Compound & Space group & experiment & Functional & Volume per atom [Å³/atom] \\
\hline
Zr2TiNi9 & P63/mmc & - & DFT-r2SCAN & 12.3 \\
monoclinic Al₂CrSe₂S₂ & C2/m, No. 12 & - & r²SCAN+rVV10 & 22.6 \\
monoclinic FeAu₂(CN)₄ & C2/m, No. 12 & - & DFT-r2SCAN & 16.2 \\
Cs4BiZnCl3 & P3m1 & - & r²SCAN+rVV10 & 40.0 \\
monoclinic K₄Ni₃FeO₈ & P2, No. 3 & - & r²SCAN+U & 14.4 \\
rhombohedral RBBF & R32, No. 155 & volume 12.53 Å³/atom (293 K, diffraction) & DFT-HSE06 & 12.8 \\
orthorhombic Sc₅GeSi₂ & Cmcm, No. 63 & - & DFT-r2SCAN & 19.8 \\
orthorhombic lead bromide & Cmce, No. 64 & PbBr2 (Pnma): volume 30.34 Å³/atom (diffraction) & DFT-PBE & 42.6 \\
tetragonal KCu₄S₃ & P4/mmm, No. 123 & - & r²SCAN+rVV10 & 16.9 \\
rhombohedral yttrium scandate & R32, No. 155 & - & DFT-r2SCAN & 13.1 \\
Sr3Cu2O4I2 & I4/mmm & - & r²SCAN+rVV10 & 19.2 \\
Rb2KFeF5 & Pmm2 & - & DFT-HSE06 & 18.6 \\